Simulation summary

Q: What does r²SCAN give for Au2TlBi (Amm2)?
A: The volume is 24 Å³/atom.

Task: estimate the r²SCAN+rVV10 result for NaBe4AlP4 (I-4m2).
Answer: net magnetization 0.0 μB/atom

Q: What does r²SCAN give for Ca3Zn4Ga7 (Immm)?
A: The crystal density is 5.49 g/cc, the E_compound − E_competing phases is 57 meV atom⁻¹, the cohesive energy E_c is 2.67 eV atom⁻¹ and the electronic density of states at the Fermi level N(E_F) is 0.28 per eV per atom.

Task: estimate the r²SCAN+rVV10 result for K4BeSb2 (R-3m).
Answer: E_form -0.5 eV atom⁻¹

Q: What does r²SCAN+rVV10 give for NbSn2 (Fddd)?
A: The crystal density is 8.21 g/cc, the E_compound − E_competing phases is -24 meV atom⁻¹, the cohesive energy E_c is 4.73 eV atom⁻¹ and the electronic density of states at the Fermi level N(E_F) is 0.53 per eV per atom.
When it is measured, the density is 8.08 g/cm³.

Q: What does PBEsol give for Na2InSn (Pmmm) (wavelength: 633, thickness: 10)?
A: The chroma is 16, the total solar absorptance of a smooth, flat surface is 21 %, the daylight transmittance at a film thickness of 10 nm is 45 %, the width of the photon-energy interval showing hyperbolic behaviour is 0.53 eV and the polarization contrast in reflectance at 633 nm is 69 points.

Task: estimate the r²SCAN result for scheelite lithium yttrium fluoride.
Answer: crystal density 4.00 g/cc, E_compound − E_competing phases -10 meV atom⁻¹ and cohesive energy E_c 5.59 eV atom⁻¹
When LiYF4 (I41/a) is measured, the density is 3.99 g/cm³ (scheelite, 300 K).

Task: estimate the r²SCAN+D4 result for ZrCl4 (Fdd2).
Answer: volume 26 Å³/atom
When ZrCl4 (P2/c) is measured, the volume is 27.82 Å³/atom (diffraction).